Calculations on Sr<sub>2</sub>CdP<sub>2</sub> (No. 72) with mBJ yield a harmonic average of the effective mass of holes over crystal directions of 0.503 m₀.

Experimentally, S (Fddd) has a volume of 25.52 Å³/atom (diffraction). With DFT (PBEsol), we obtain for S (elemental sulfur) (No. 51) a volume per atom of 18 Å3/atom.

With PBE+U, we obtain for SbFeO<sub>3</sub> (No. 161) (magnetic ordering: ferromagnetic) a largest local magnetic moment (spin contribution) of 4.167 Bohr magnetons.

With DFT (PBEsol), we obtain for Li<sub>2</sub>BiPF<sub>12</sub> (No. 2) a CBM effective mass of 1.96 m₀.

With DFT (r2SCAN), we obtain for CdBe4S3Se2 (R3m) a static dielectric constant of 8.

When unstrained BaTiO3 (P63/mmc) is measured, the volume is 13.21 Å³/atom (296 K, diffraction). With PET-MAD-S 1.6 (machine-learned potential), we obtain for 6H-barium metatitanate (ε_[1-100] = -2%, uniaxial) a volume per atom of 13 Å3/atom.

Calculations on Sn<sub>4</sub>SiGe<sub>3</sub> (No. 156) (+3% biaxial strain parallel to (0001)) with DFT (PBE) yield a ⟨σ<sub>∥</sub>⟩ (tension positive) of 2.936 GPa.

As measured, CrSb (P63/mmc) at ambient pressure has a volume of 19.88 Å³/atom (diffraction). Calculations on NiAs-type chromium monoantimonide (P = 5 GPa) with SevenNet-l3i5 (machine-learned potential) yield a volume per atom of 19 Å3/atom.

With DFT (PBEsol), we obtain for Sr<sub>3</sub>AlNbO<sub>7</sub> (No. 107) (-0.5% biaxial strain parallel to (001)) an a of 3.875 Å, a unit-cell parameter c of 20.67 Å, a calculated density of 5.292 g/cm³, an average nearest-neighbour interatomic distance of 2.070 Å, a min. Nb–1NN distance of 1.899 Å and a maximum first-shell bond length around niobium of 2.048 Å.

With DFT (PBE), we obtain for Ti<sub>8</sub>Si<sub>7</sub>Ge (No. 10) (ε_[100] = -2.4%, uniaxial) a calculated band gap E<sub>g</sub> of 0.0 eV.

Calculations on GaAlSb2 (R3m) (-3% biaxial strain in the (0001) plane, other dimensions held) with DFT (LDA) yield an E(ε) − E(0) of 25.10 meV per atom and a ⟨σ<sub>∥</sub>⟩ (tension positive) of -4.887 GPa.

Calculations on Sc<sub>3</sub>In<sub>2</sub>Al<sub>3</sub>N<sub>8</sub> (No. 12) (C2/m ordering, 33% unlike pairs) with PET-OMAD-S+D3(BJ) (machine-learned potential) yield a volume per atom of 10 Å3/atom.